{"formula": "Sr2InGa", "sg": "P21/m, #11", "xc": "r2SCAN", "atomic volume [Å^3/atom]": 33.4}
{"formula": "Na2As2Se5", "sg": "C2/m", "xc": "r2SCAN+rVV10", "atomic volume [Å^3/atom]": 26.1}
{"formula": "ScPTe", "sg": "Pnma, #62", "xc": "r2SCAN", "atomic volume [Å^3/atom]": 21.2}
{"formula": "Li2CuNiF6", "sg": "P21/c, #14", "xc": "r2SCAN+U", "atomic volume [Å^3/atom]": 10.0}
{"formula": "Zr2Ni2Pd2InAl", "sg": "P-4m2", "xc": "r2SCAN", "atomic volume [Å^3/atom]": 16.1}
{"formula": "La6Ir2PtN", "sg": "P21/c, #14", "xc": "r2SCAN", "atomic volume [Å^3/atom]": 26.9}
{"formula": "Ca2Pd4Ge3As", "sg": "P-4m2, #115", "xc": "r2SCAN", "atomic volume [Å^3/atom]": 19.0}
{"formula": "PdPt2Cu9", "sg": "P4/mmm, #123", "xc": "r2SCAN", "atomic volume [Å^3/atom]": 12.5}
{"formula": "TiTa2Se6", "sg": "C2/m, #12", "xc": "r2SCAN+rVV10", "atomic volume [Å^3/atom]": 22.6}
{"formula": "Li2BaPtCl8", "sg": "P-1, #2", "xc": "r2SCAN+rVV10", "atomic volume [Å^3/atom]": 23.9}
{"formula": "La2HfZrPt2", "sg": "Ibam", "xc": "r2SCAN", "atomic volume [Å^3/atom]": 25.7}
{"formula": "Zr4PtCu", "sg": "P4/mmm, #123", "xc": "r2SCAN", "atomic volume [Å^3/atom]": 19.7}
{"formula": "Sr2FeTiO6", "sg": "P4/mmm, #123", "xc": "r2SCAN+U", "atomic volume [Å^3/atom]": 11.7}
{"formula": "Mg2ScMoO6", "sg": "P1, #1", "xc": "r2SCAN+U", "atomic volume [Å^3/atom]": 10.9}
{"formula": "Sc3Ni7Zn2", "sg": "R-3m", "xc": "r2SCAN", "atomic volume [Å^3/atom]": 13.4}
{"formula": "Mn2TaGa", "sg": "P4/mmm, #123", "xc": "r2SCAN", "atomic volume [Å^3/atom]": 14.7}
{"formula": "CaPtGe", "sg": "Pnma, #62", "expt.": "volume = 19.59 Å³/atom (diffraction)", "xc": "r2SCAN", "atomic volume [Å^3/atom]": 19.6}
{"formula": "Y3InTe6", "sg": "Cmc21, #36", "xc": "r2SCAN+rVV10", "atomic volume [Å^3/atom]": 33.0}
{"formula": "La2CrPd3As4", "sg": "P-4m2", "xc": "r2SCAN", "atomic volume [Å^3/atom]": 19.9}
{"formula": "CsLi3At4", "sg": "Pm, #6", "xc": "r2SCAN+rVV10", "atomic volume [Å^3/atom]": 39.1}
{"formula": "SrNiIn6", "sg": "P4/mmm, #123", "xc": "r2SCAN", "atomic volume [Å^3/atom]": 24.9}
{"formula": "PbNbF7", "sg": "P21/m, #11", "xc": "r2SCAN", "atomic volume [Å^3/atom]": 13.5}
{"formula": "Y2MgCo9", "sg": "R3m", "xc": "r2SCAN", "atomic volume [Å^3/atom]": 14.1}
{"formula": "CuAl", "sg": "Cmcm", "expt.": "CuAl (C2/m): volume = 14.03 Å³/atom (diffraction)", "xc": "r2SCAN", "atomic volume [Å^3/atom]": 13.3}